Computed values

DFT (r2SCAN) run on PrIr₂Sb₂ [P4/nmm] finished: volume = 21.6 Å³/atom
hybrid DFT (HSE06) run on Cs₃BS₃ [P2₁/c] finished: volume = 34.9 Å³/atom; vs observed: volume 33.02 Å³/atom (diffraction)
DFT (r2SCAN) run on TbGa3(BO3)4 [R32] finished: volume = 9.6 Å³/atom
DFT (r2SCAN) run on Sr₂CuGe₂O₇ [P4̄2₁m] finished: volume = 14.9 Å³/atom
DFT (r2SCAN) run on Ti₄N₅ [I4/m] finished: volume = 10.2 Å³/atom
DFT (r2SCAN) run on Heusler Pd2MnSb [Fm-3m] finished: volume = 16.7 Å³/atom; vs observed: volume 16.48 Å³/atom (diffraction)
DFT (r2SCAN) run on Mg2CdS3 [Fdd2] finished: volume = 23.4 Å³/atom
DFT (r2SCAN) run on Ti₂Al₃C₄ [P6₃/mmc] finished: volume = 10.8 Å³/atom
r²SCAN+rVV10 run on Y₄In₂O [P2₁/m] finished: volume = 26.1 Å³/atom
DFT (r2SCAN) run on Rh7Te10 [P-1] finished: volume = 22.7 Å³/atom
DFT (r2SCAN) run on Sc₅Pt₄Ge₆ [Immm] finished: volume = 17.5 Å³/atom
DFT (r2SCAN) run on WAl [Fd-3m] finished: volume = 15.0 Å³/atom
DFT (r2SCAN) run on MgTe [F-43m] finished: volume = 33.8 Å³/atom; vs observed: MgTe (P63mc): volume 33.00 Å³/atom (diffraction)
r²SCAN+rVV10 run on ThTi₂O₆ [C2/m] finished: volume = 12.8 Å³/atom; vs observed: volume 12.86 Å³/atom (diffraction)
r²SCAN+U run on Ba₈Ca₈Mo₇PoF₅₆ [P1] finished: volume = 15.3 Å³/atom
DFT (r2SCAN) run on Al₃₅SiAs₃₆ [P3̄m1] finished: volume = 18.1 Å³/atom
DFT (r2SCAN) run on Nd₅AsS₄ [I4/mmm] finished: volume = 24.6 Å³/atom
DFT (r2SCAN) run on Yb₃B₅O₁₂ [Pmna] finished: volume = 9.1 Å³/atom
DFT (r2SCAN) run on TiPd₁₅B₈ [Cm] finished: volume = 12.8 Å³/atom
r²SCAN+rVV10 run on Sm₂Cu₂Cd [P4/mbm] finished: volume = 21.5 Å³/atom
DFT (r2SCAN) run on BaCa₂MgSi₂O₈ [P3̄] finished: volume = 12.4 Å³/atom; vs observed: volume 12.38 Å³/atom (diffraction)
DFT (r2SCAN) run on Y₄Zn₃In [Im3̄m] finished: volume = 23.8 Å³/atom
DFT (r2SCAN) run on BaNi₂Ge₂ [I4/mmm] finished: volume = 20.3 Å³/atom
HSE06+D3 run on Sr(AsF6)2 [P-4m2] finished: volume = 15.2 Å³/atom